Computed values

With r²SCAN, we obtain for ScAg5 (C2/m) a bulk modulus of 99 GPa. With r2SCAN+rVV10, we obtain for Bi$_3$La$_2$Sn$_3$ (Pmmm) a bulk modulus of 58 GPa. Calculations on B$_4$Ga$_8$O$_{18}$ (Cm) with r²SCAN yield a bulk modulus of 145 GPa. With r²SCAN, we obtain for Nb$_5$W$_3$ (P4/mmm) a bulk modulus of 220 GPa. Measurements on ZnV2O6 (C2/m) find a bulk modulus of 129 GPa (monoclinic ambient phase, 300 K, high-pressure synchrotron powder XRD). With r²SCAN, we obtain for brannerite-type ZnV2O6 (C2/m) a bulk modulus of 61 GPa. With r²SCAN, we obtain for MgSn2Bi2 (Cmc21) a bulk modulus of 31 GPa. With r²SCAN, we obtain for Co$_7$V (Fm$\bar{3}$m) a bulk modulus of 179 GPa. Calculations on Rh2TeO6 (Pnnm) with r2SCAN+U yield a bulk modulus of 210 GPa. Measurements on TaV2 (Fd-3m) find a bulk modulus of 194 GPa (resonant ultrasound spectroscopy). Calculations on C15 TaV$_2$ (Fd$\bar{3}$m) with r2SCAN+rVV10 yield a bulk modulus of 212 GPa. With r2SCAN+U, we obtain for F$_6$MoNaTl$_2$ (Fm$\bar{3}$m) a bulk modulus of 50 GPa. Calculations on B$_2$InO$_6$Sc (R$\bar{3}$) with r²SCAN yield a bulk modulus of 175 GPa. Calculations on BaNbS3 (P63/mmc) with r²SCAN yield a bulk modulus of 53 GPa. With r²SCAN, we obtain for FeIr5Al6 (Cmmm) a bulk modulus of 244 GPa. With r²SCAN, we obtain for KPt4Ge2 (P42/mnm) a bulk modulus of 148 GPa. With r2SCAN+rVV10, we obtain for MgCdPo2 (R3m) a bulk modulus of 35 GPa. Calculations on AlGe (P-1) with r²SCAN yield a bulk modulus of 63 GPa. Calculations on AlNi$_4$Si$_3$ (R3) with PBEsol yield a bulk modulus of 196 GPa. Experimentally, ThGeO4 (I41/a) has a bulk modulus of 184 GPa (scheelite). With r²SCAN, we obtain for scheelite thorium germanate a bulk modulus of 189 GPa. With r²SCAN, we obtain for Al$_6$MoO$_{16}$Sr$_4$ (I$\bar{4}$m2) a bulk modulus of 94 GPa. Calculations on As$_3$Cd$_2$PSi$_2$ (C2) with r²SCAN yield a bulk modulus of 72 GPa. With r²SCAN, we obtain for AlFe$_2$Mo (Fm$\bar{3}$m) a bulk modulus of 158 GPa. With r2SCAN+rVV10, we obtain for ClMoO$_4$Tb (C2/m) a bulk modulus of 82 GPa. With r²SCAN, we obtain for Ag2CuTaTe4 (P-42m) a bulk modulus of 24 GPa. Calculations on ordered Ga$_{0.5}$Al$_{0.5}$Se (P$\bar{6}$m2) with r2SCAN+rVV10 yield a bulk modulus of 31 GPa.